Calculated properties

Calculations on YCuMg<sub>3</sub>S<sub>5</sub> in Cmcm with r²SCAN yield a shear elastic modulus of 29 GPa and an elastic modulus of 78 GPa.
Calculations on Hg<sub>2</sub>TiTeS in P-3m1 with r²SCAN yield a volume per atom of 26 Å³ per atom.
With HSE06, we obtain for SnOF<sub>2</sub> in Pnma a calculated smallest valence-to-conduction band separation at the same k-point of 4.33 eV.
With r²SCAN, we obtain for Ga<sub>12</sub>O<sub>17</sub> in P6<sub>3</sub>/mmc a ρ<sub>calc</sub> of 5.31 g/cc, an energy relative to the most stable decomposition products of 70 meV/atom and a cohesive energy E<sub>c</sub> of 4.81 eV per atom.
Calculations on Rb<sub>2</sub>VSe<sub>3</sub> in C2/m with r²SCAN+rVV10 yield a bulk modulus of 19 GPa.
With r²SCAN, we obtain for BaCu2Al in R-3m a ρ<sub>calc</sub> of 5.27 g/cc, an energy relative to the most stable decomposition products of -19 meV/atom, a cohesive energy E<sub>c</sub> of 3.58 eV per atom and a Fermi-level density of states of 0.47 per eV per atom.
With r²SCAN, we obtain for C15 HfCr<sub>2</sub> a maximum on-site magnetic moment of 2.03 μB, a saturation magnetic polarisation J<sub>s</sub> of 0.00 T and an abs(P(E<sub>F</sub>)) of 0.00 %.
Calculations on W<sub>2</sub>CoB<sub>2</sub> in Immm with r²SCAN yield a net magnetic moment μ of 0.0 Bohr magnetons per atom.
Calculations on CuZn<sub>14</sub>Ga<sub>3</sub>Al<sub>6</sub>TaV<sub>7</sub>N<sub>32</sub> in P1 with HSE06 yield a calculated electronic band gap of 2.1 eV.
Calculations on EuZr<sub>6</sub>WO<sub>16</sub> in P1 with r²SCAN yield a volume per atom of 12 Å³ per atom.
Calculations on the (102) surface of Hf2Ge3Si in Amm2 with RPBE yield a H adsorption energy (RPBE) of 0.06 eV.
Calculations on CdRe<sub>2</sub>O<sub>8</sub> (cadmium perrhenate) in Pa-3 with HSE06 yield a volume per atom of 19 Å³ per atom.
Calculations on the (111) surface of Ti4AuGa2Al9 in I4/mmm with RPBE yield a H adsorption energy (RPBE) of -0.30 eV.
Calculations on pyrite-type magnesium difluoride with HSE06 yield a calculated smallest valence-to-conduction band separation at the same k-point of 9.39 eV. In the lab, MgF2 (P42/mnm) shows a band gap of 12.4 eV (reflectance).
With r²SCAN+U+rVV10, we obtain for TaVO<sub>5</sub> in P2/c a ρ<sub>calc</sub> of 6.71 g/cc and an energy relative to the most stable decomposition products of 33 meV/atom.
Calculations on Be2Co4NaAs2 in P4/mmm with r²SCAN yield an area-weighted mean surface energy from the Wulff construction of 0.82 J/m², a dominant facet family's share of the equilibrium crystal shape (ECS) area of 52 %, a Wulff shape flatness of 2.74, a crystal elongation from the Wulff construction of 1, an ECS sphericity of 0.79 and a formation energy E<sub>f</sub> of 5 nm NPs of -0.060 eV per atom.